Computed values

We ran r²SCAN+U on ordered Ba0.125Sr0.875CuF4 (space group I422) and found that its volume per atom is 14.4 A^3/atom. When the lithium nickel oxide LiNi2O4 (space group Imma) is calculated with r²SCAN+U+rVV10, the bulk modulus K is 152 GPa. When the silver cadmium gallium telluride AgCd2GaTe4 (space group I-4) is calculated with DD-r²SCANH with spin-orbit coupling, the DD-r²SCANH direct–fundamental gap difference Eg,dir − Eg is 0.00 eV. We ran DFT (r2SCAN) on a (201)-oriented surface of iron cobalt germanide FeCoGe4 (space group Cmmm) and found that its surface energy per unit area is 1.17 J/m². We ran DFT (r2SCAN) on NdNiAl4 (space group Cmcm) and found that its mass density is 4.85 g/cm^3, its energy above the convex hull of competing phases is 5 meV/atom and its total density of states (TDOS) at EF is 0.33 per eV per atom. When Ti2SnO6 (space group P42/mnm) is calculated with DFT (r2SCAN), the formation energy is -2.80 eV per atom. When a (110)-oriented surface of barium niobium oxide Ba4Nb14O23 (space group Cmmm) is calculated with DFT (r2SCAN), the surface energy per unit area is 1.18 J/m². When the indium tin oxide In2SnO5 (space group Cmc21) is calculated with the study of doping limits (r²SCAN, against HSE06's band edges), the p-type pinning energy relative to the VBM is 1.96 eV and the n-type Fermi-level limit below EC is -0.87 eV. We ran DFT (r2SCAN) on a dilute F solute in hexagonal WC (space group P-6m2) and found that its heat of solution of fluorine on the carbon sublattice is 0.17 eV, its solution energy of F on the C site at saturation is 3.54 eV and its change in supercell volume on replacing one carbon atom with fluorine is 2.7 Å^3. When the (101) surface of Ta2Ge (space group Pnma) is calculated with DFT (r2SCAN), the work function is 4.24 eV. When a (001)-oriented surface of scandium hafnium silicide ScHf3Si4 (space group Pmm2) is calculated with RPBE, the ΔE_H (RPBE) is -0.33 eV, the ΔE_N (RPBE) is -1.46 eV and the ΔE_H* − ΔE_N* (RPBE) is 1.13 eV. When double perovskite TaInSr2O6 is calculated with hybrid DFT (HSE06), the calculated minimum direct band gap is 6.01 eV, the calculated Eg (with SOC) is 5.86 eV, the mass density is 7.04 g/cm^3 and the energy above the convex hull of competing phases is -40 meV/atom. As measured, it has a band gap of 3.84 eV (powder, diffuse reflectance). We ran DFT (r2SCAN) on the (100) surface of ZnHf6N3 (space group P21/m) and found that its work function is 3.82 eV. We ran DFT (r2SCAN) on a (001)-oriented tetragonal scheelite VBiO4 surface and found that its surface energy per unit area is 0.43 J/m². When BiN9 (space group P-1) is calculated with r²SCAN+rVV10, without spin-orbit coupling, over all directions, the electron effective mass m* is 1.21 m_0. We ran DFT (r2SCAN) on a (100)-oriented surface of titanium silver nitride Ti3AgN (space group Pm-3m) and found that its E_ads(F) from r2SCAN is -2.637 eV.